DFT results

monoclinic HgZn7Se7S (space group Pm, monoclinic) by SevenNet-l3i5 (machine-learned potential) → volume 24 Å³/atom
triclinic In2Ga4P3As3 (space group P1, triclinic) by PET-OMat-S (machine-learned potential) → volume 24 Å³/atom
tetragonal Mg3H2Cl4 (space group I4/mmm, tetragonal) by PET-OMat-S (machine-learned potential) → volume 22 Å³/atom
AcH2 (space group Fm-3m) by r2SCAN meta-GGA → volume 17 Å³/atom
orthorhombic MgZr2O5 (space group Cmcm, orthorhombic) by SevenNet-0+D3(BJ) (machine-learned potential) → volume 14 Å³/atom
monoclinic Ga3Al4PAs6 (space group Cm, monoclinic) by MACE-MPA-0 (machine-learned potential) → volume 23 Å³/atom
TaTe4 (space group P4/mcc) by DFT (PBE) → volume 31 Å³/atom [experiment: TaTe4 (P4cc): volume 28.89 Å³/atom (diffraction)]
cubic BaSnO3 by PET-OMAD-S+D3(BJ) (machine-learned potential) → volume 14 Å³/atom [experiment: volume 13.87 Å³/atom (diffraction)]
orthorhombic Si9C (space group Imm2, orthorhombic) by DFT (PBEsol) → volume 18 Å³/atom
cubic perovskite SrTaO3 by SevenNet-0 (machine-learned potential) → volume 13 Å³/atom
tetragonal MgZnF4 (space group P-42_1m, tetragonal) by SevenNet-l3i5 (machine-learned potential) → volume 12 Å³/atom
monoclinic TiSn2S6 (space group C2/m, monoclinic) by PET-MAD-S 1.6+D3(BJ) (machine-learned potential) → volume 22 Å³/atom
trigonal In3P2As (space group P3m1, trigonal) by DFT (PBE) → volume 27 Å³/atom
A15 Nb3Ir by r2SCAN meta-GGA → volume 17 Å³/atom [experiment: volume 16.92 Å³/atom (diffraction)]
orthorhombic GaSbSTe2 (space group Imm2, orthorhombic) by PET-OMat-S (machine-learned potential) → volume 27 Å³/atom
HfGeSiN4 (space group I212121) by MACE-MPA-0 (machine-learned potential) (remark: doubtful: it relaxed to a cell whose proportions differ from the given one's by over 8%) → volume 12 Å³/atom